We ran r2SCAN meta-GGA on trigonal Al$_{2}$BN$_{2}$P in P3m1 and found that its formation energy is -0.85 eV per atom.
When orthorhombic Cs$_{2}$CdClI$_{3}$ in Immm is calculated with HSE06 hybrid DFT, the electron band mass is 0.44 m_e.
We ran optB88-vdW on monoclinic MoSbBi in C2/m (remark: doubtful: it includes the strain energy of another functional's geometry) and found that its formation energy is 0.15 eV per atom.
When orthorhombic C$_{7}$H$_{9}$N in Fdd2 (external pressure of 1 GPa) is calculated with vdW-DF3-opt2, the calculated lowest direct bandgap is 3.853 eV.
When NiInSn in R3m is calculated with GGA-PBEsol, the calculated energy band gap is 0.00 eV.
We ran GAM on orthorhombic VMnCoPt in Pmmm (remark: doubtful: it includes the strain energy of another functional's geometry) and found that its formation energy is -0.15 eV per atom.
When Ti2TaAl in P4/mmm is calculated with PBEsol+SOC, the electronic density of states near the Fermi level (within about 0.2 eV) is 1.059 states/eV per atom.
When orthorhombic PtCo$_{2}$PdNi$_{4}$ in Pmmm ([100] axis strained uniaxially by +0.5%) is calculated with GGA-PBEsol, the electronic density of states near the Fermi level (within about 0.2 eV) is 1.448 states/eV per atom, the spin polarisation near the Fermi level is -76.27 %, the largest atomic spin magnetic moment is 1.786 μB, the strain energy is 0.147 meV/atom and the applied uniaxial stress (σ > 0 for tension) is 0.855 GPa.
We ran HSE06 hybrid DFT on tetragonal Au$_{3}$Ni$_{5}$ in I$\bar{4}$m2 (spin-unpolarized) and found that its calculated energy band gap is 0.00 eV.
When InGa4PAs4 in R3m (at 6 GPa) is calculated with GW (G0W0@r2SCAN), the calculated energy band gap is 1.36 eV.
We ran HSE06 hybrid DFT on monoclinic Cu$_{2}$HgSiSe$_{2}$Te$_{2}$ in C2 and found that its calculated energy band gap is 1.04 eV.
When rhombohedral BaAs$_{2}$O$_{4}$ in R$\bar{3}$m is calculated with rev-vdW-DF2, the lowest ω$_{opt}$(Γ) (< 0 if imaginary) is -63.89 cm^-1.
When IrAgCu2Al4 in P3m1 is calculated with HSEsol, the electronic density of states near the Fermi level (within about 0.2 eV) is 0.182 states/eV per atom.
When rhombohedral rubidium hexafluororuthenate(V) in R$\bar{3}$m is calculated with PET-OMat-S (machine-learned potential), the V/N is 17.5 Å³ per atom.
When Au4ZrS4 in I-42m is calculated with GGA-PBEsol, the formation energy is -0.32 eV per atom.
When orthorhombic AlGa$_{2}$N$_{3}$ in Cmc2$_{1}$ ([001] axis strained uniaxially by -3%) is calculated with GGA-PBEsol, the calculated lowest direct bandgap is 2.655 eV. Experimentally, AlGa2N3 (alloy, P63mc) has a band gap of 4.09 eV (film, photoluminescence peak).
We ran MS2 on hexagonal Co$_{3}$Pd in P6$_{3}$/mmc (in the ferromagnetic phase) (remark: doubtful: it includes the strain energy of another functional's geometry) and found that its formation energy is -0.04 eV per atom.
We ran PET-OMat-S (machine-learned potential) on orthorhombic Nb$_{7}$W$_{5}$ in Cmmm and found that its V/N is 17.3 Å³ per atom.
We ran r2SCAN+D3(BJ) on triclinic C$_{6}$H$_{14}$N$_{4}$O$_{4}$Te$_{2}$ in P$\bar{1}$ (external pressure of 0.5 GPa) and found that its calculated energy band gap is 1.83 eV.
When hexagonal TiNb$_{2}$AlC$_{2}$ in P6$_{3}$/mmc (at the lattice parameters of TiMo$_{2}$AlC$_{2}$) is calculated with r2SCAN+SOC, the electronic density of states near the Fermi level (within about 0.4 eV) is 0.249 states/eV per atom.
We ran r2SCAN meta-GGA on trigonal PdAu$_{3}$Sn$_{6}$ in P3m1 (-0.8% (0001) biaxial strain) and found that its strain energy is 1.127 meV/atom and its average in-plane stress (tensile positive) is -0.917 GPa.
We ran OFR2 on monoclinic Te$_{2}$AsPCl$_{2}$ in Cm and found that its electron band mass is 0.28 m_e.
When tetragonal BaAu$_{3}$Ge in I4mm is calculated with r2SCAN meta-GGA, the V/N is 23.5 Å³ per atom.
We ran HSE12s on cubic ordered AmAs$_{0.25}$P$_{0.75}$ in Pm$\bar{3}$m and found that its largest atomic spin magnetic moment is 6.068 μB.
We ran r2SCAN meta-GGA on Sc2AlCo3 in R-3m (on the lattice of Sc2FeCo3) and found that its elastic stiffness coefficient c$_{33}$ is 216.3 GPa, its elastic stiffness coefficient c$_{44}$ is 41.10 GPa, its ν$_{VRH}$ is 0.341, its isotropic aggregate V$_{P}$ is 6.191 km/s, its polycrystalline transverse sound velocity is 3.043 km/s and its Debye temperature from elastic wave velocities is 423.1 K.
When monoclinic ordered InGaTe$_{1.5}$S$_{1.5}$ in Cm is calculated with evGW@r2SCAN, the calculated energy band gap is 1.32 eV.
When cubic KSnTa$_{2}$O$_{6}$ in Fm$\bar{3}$m is calculated with MACE-MPA-0 (machine-learned potential), the bulk modulus K is 172 GPa.
When monoclinic KLiCdO$_{2}$ in C2/m is calculated with GGA-PBEsol, the calculated lowest direct bandgap is 1.326 eV.
We ran SCAN on orthorhombic KLaZr$_{2}$O$_{6}$ in Amm2 and found that its V/N is 14.2 Å³ per atom.
When trigonal SnCdSe$_{2}$ in P3m1 (at the lattice parameters of PbCdSe$_{2}$) is calculated with r2SCAN meta-GGA, the harmonic average of the effective mass of holes over crystal directions is 0.920 m_e.
We ran HSE06 hybrid DFT on Zr2N2Te in Immm (+1% biaxial strain in the (001) plane) and found that its unit-cell edge length a is 3.768 angstrom, its b is 4.140 angstrom, its lattice parameter c is 12.62 angstrom, its ρ$_{calc}$ is 5.705 g/cm3, its average distance from each atom to its closest neighbor is 2.324 angstrom and its shortest bond length from Te to its first coordination sphere is 2.991 angstrom.
When hexagonal ordered Hf$_{0.5}$Zr$_{0.5}$Sb$_{0.5}$P$_{0.5}$ in P$\bar{6}$m2 is calculated with GGA-PBEsol (remark: without LO-TO splitting), the highest optical phonon frequency at Γ is 385 cm^-1.